Within PBEsol, HgInGa4Se8 (P-42m, #111) (-0.5% biaxial strain parallel to (001)) is found to have a mean density of states in a window of roughly ±0.4 eV centred on EF of 0.288 states/eV per atom.
Nb7Ni6 (R-3m) (+2% uniaxial strain along [1-100], other dimensions held) was studied in PBEsol, where its mean density of states in a window of roughly ±0.4 eV centred on EF equals 1.050 states/eV per atom, its strain energy Es equals 5.323 meV atom⁻¹ and its stress along the uniaxial loading direction (positive for tension) equals 6.649 GPa.
Within PBEsol, Ba5Mg6 (P-6m2, #187) is found to have a mean density of states in a window of roughly ±0.4 eV centred on EF of 1.020 states/eV per atom, an arithmetic mean of the Voigt and Reuss shear moduli of 8.56 GPa, a polycrystalline Young's modulus (Hill) of 22.14 GPa, a second-order elastic constant C11 of 32.01 GPa, a second-order elastic constant C12 of 10.48 GPa and a second-order elastic constant C13 of 9.43 GPa.
ZrTa3Pt2Ge4 (P1) was studied in HSE06, where its mean density of states in a window of roughly ±0.4 eV centred on EF equals 0.282 states/eV per atom.
Within SG4, ZrTa5B6 (C2/m) (-2% biaxial strain in the (001) plane) is found to have a mean density of states in a window of roughly ±0.4 eV centred on EF of 0.203 states/eV per atom, a strain energy Es of 15.67 meV atom⁻¹ and a mean in-plane stress (negative in compression) of -10.62 GPa.
Sc8AsP3Te4 (R-3m, #166) was studied in HISS, where its mean density of states in a window of roughly ±0.4 eV centred on EF equals 0.332 states/eV per atom.
W3GaC2 (P63/mmc, #194) was studied in r²SCAN, where its mean density of states in a window of roughly ±0.4 eV centred on EF equals 0.567 states/eV per atom, its arithmetic mean of the Voigt and Reuss shear moduli equals 106.9 GPa, its polycrystalline Young's modulus (Hill) equals 281.8 GPa, its second-order elastic constant C11 equals 394.4 GPa, its second-order elastic constant C12 equals 193.3 GPa and its second-order elastic constant C13 equals 192.6 GPa.
Within PBEsol, indium(III) antimonide (Pmna, #53) (+3% uniaxial deformation along [001]) is found to have a mean density of states in a window of roughly ±0.4 eV centred on EF of 0.532 states/eV per atom and a stress along the uniaxial loading direction (positive for tension) of 2.094 GPa.
Within SG4, CaLaIr3Rh (R-3m) is found to have a mean density of states in a window of roughly ±0.4 eV centred on EF of 0.812 states/eV per atom.
manganese aluminum (Imma, #74) (spin-polarized, FM) was studied in AM05, where its mean density of states in a window of roughly ±0.4 eV centred on EF equals 0.920 states/eV per atom, its spin polarization P close to the Fermi level equals -37.46 % and its largest on-site spin moment equals 1.758 μ_B. Measurements on MnAl (τ, P4/mmm) find an ordered moment of 1.94 μB (for Mn).
NbW3SSe7 (Cm, #8) was studied in rev-vdW-DF2, where its mean density of states in a window of roughly ±0.4 eV centred on EF equals 0.299 states/eV per atom.
Within BEEF-vdW, ordered Zr0.5Ti0.5Pt5 (C2/m, #12) is found to have a mean density of states in a window of roughly ±0.4 eV centred on EF of 0.783 states/eV per atom.
Ni2Cu7Sn3 (P3m1, #156) (20 GPa) was studied in OFR2, where its mean density of states in a window of roughly ±0.4 eV centred on EF equals 0.290 states/eV per atom.
Li2CaAsP (Fmm2, #42) (Fmm2 configuration) was studied in WC, where its mean density of states in a window of roughly ±0.4 eV centred on EF equals 0.177 states/eV per atom.
Within r²SCAN, Y7In2Se3 (C2/m, #12) is found to have a mean density of states in a window of roughly ±0.4 eV centred on EF of 0.757 states/eV per atom.
Ag3GeS4 (Pmn21, #31) was studied in r2SCAN-L, where its mean density of states in a window of roughly ±0.4 eV centred on EF equals 0.626 states/eV per atom.
C28H15N5 (P-1, #2) (2 GPa) was studied in rVV10, where its mean density of states in a window of roughly ±0.4 eV centred on EF equals 0.094 states/eV per atom.
Within PBEsol, Mo6W5Ru (Immm, #71) is found to have a mean density of states in a window of roughly ±0.4 eV centred on EF of 0.768 states/eV per atom.
Zr2AlO5 (Cmcm, #63) was studied in HSE06, where its mean density of states in a window of roughly ±0.4 eV centred on EF equals 0.161 states/eV per atom.
ordered Pt3Al0.5In0.5 (I4/mmm, #139) was studied in AM05, where its mean density of states in a window of roughly ±0.4 eV centred on EF equals 0.645 states/eV per atom.
PtNi (R-3m, #166) (spin-polarized, FM) was studied in PBEsol, where its mean density of states in a window of roughly ±0.4 eV centred on EF equals 1.428 states/eV per atom, its spin polarization P close to the Fermi level equals -48.59 % and its largest on-site spin moment equals 0.747 μ_B. Experiment gives Ni0.5Pt0.5 (alloy, Fm-3m) an ordered moment of 0.28 μB (for Ni, magnetic diffuse neutron scattering).
Within HSE06, G-phase MnAl12 (+1.5% biaxial strain parallel to (001)) is found to have a mean density of states in a window of roughly ±0.4 eV centred on EF of 0.211 states/eV per atom.
Within r²SCAN, Hg4Sn2S3Te3 (P3m1) is found to have a mean density of states in a window of roughly ±0.4 eV centred on EF of 0.273 states/eV per atom.
Within WC, CoNi5Si6 (Pmm2, #25) is found to have a mean density of states in a window of roughly ±0.4 eV centred on EF of 0.284 states/eV per atom.